Compound; Symmetry; Case; Theory; Remark; Mean atomic volume [Å3/atom]; measured
InLaPt4; F-43m; -; MACE-MPA-0 (machine-learned potential); -; 19.4; -
Li3PO4; P-43m; -; DFT (r2SCAN); -; 15.2; Li3PO4 (Pnma): volume 9.93 Å³/atom (diffraction)
V2O5; P-1; pressurized to 12 GPa; optB86b-vdW; -; 11.2; V2O5 (Pmmn) at ambient pressure: volume 12.80 Å³/atom (292 K, diffraction)
Ti8Ni2AgPd; I4/mmm; -; BEEF-vdW; -; 15.8; -
Cu3V2O8; P-1; -; DFT (PBEsol); doubtful: it relaxed to a cell whose proportions differ from the given one's by over 8%; 11.7; volume 11.98 Å³/atom (diffraction)
BaY2O4; Cmcm; -; DFT (r2SCAN); -; 15.8; -
Ag3PdNi; P2/m; pressurized to 16 GPa; MACE-MPA-0 (machine-learned potential); -; 14.5; -
HgSnSe; Cmme; pressurized to 6 GPa; OFR2; -; 23.3; -
In2Al4P3As3; P3m1; -; MACE-MPA-0 (machine-learned potential); -; 23.8; -
Ti2Ru3PtAl2; I-4m2; -; PET-MAD-S 1.6 (machine-learned potential); -; 14.0; -
ScAlSi2O7; C2; -; DFT (r2SCAN); -; 10.4; -
CsCl-type FeSi; -; under biaxial strain of +2% in the (111) plane; LAK; -; 10.6; -
Zn2SiO4; I-42m; -; rigid-ion Morse (force field); -; 12.3; Zn2SiO4 (R-3): volume 12.52 Å³/atom (diffraction)
HgAl2; Fm-3m; -; DFT (PBEsol); -; 20.3; -
Ga4AlP4As; Imm2; under biaxial strain of -1.6% in the (010) plane; BEEF-vdW; -; 21.0; -
Sr2MnTeO6; Fm-3m; -; hybrid DFT (HSE06); not the ground state; 13.0; -
LiB; P63/mmc; -; r2SCAN+SOC; -; 10.8; -
PtAu5; Cmmm; under biaxial strain of -1.2% in the (100) plane; SevenNet-l3i5 (machine-learned potential); -; 17.6; -
La2S2Po; C2/m; -; PET-MAD-S 1.6+D3(BJ) (machine-learned potential); -; 30.4; -
Li2ScTlS2Se2; P1; -2.25% strain applied along the [010] axis; PET-MAD-S 1.6 (machine-learned potential); -; 24.9; -
Li6YLuBi4; C2/m; -; hybrid DFT (HSE06); -; 22.3; -
Zn6TiO8; Fm-3m; -; PBEsol+U; -; 10.4; -
Ni3Ge; P63/mmc; -1.2% strain applied along the [1-100] axis; r2SCAN+rVV10; -; 10.9; -
BeSe; P-3m1; -; SevenNet-l3i5+D3(BJ) (machine-learned potential); -; 18.3; -
BaAu2Ga2; I4/mmm; -; vdW-DF-C09; -; 22.9; -
NbS2IBr; P-1; -; r2SCAN+D3(BJ); -; 26.6; -
MgAuCu2; I4/mmm; -; hybrid DFT (HSE06); -; 14.8; -
delafossite PtCoO2; -; pressurized to 5 GPa; DFT (PBEsol); -; 9.9; -
Sc2Pd2HgAu; Amm2; -; r2SCAN+SOC; -; 17.9; -
Cs4TlCl5; I4; +2.4% strain applied along the [100] axis; DFT (PBEsol); -; 39.6; -
Zn2PS4; I-42m; -; DFT (PBEsol); -; 19.7; -
Cd3ZnTe3S; Pmm2; -1% uniaxial strain along [001]; DFT (r2SCAN); -; 30.6; -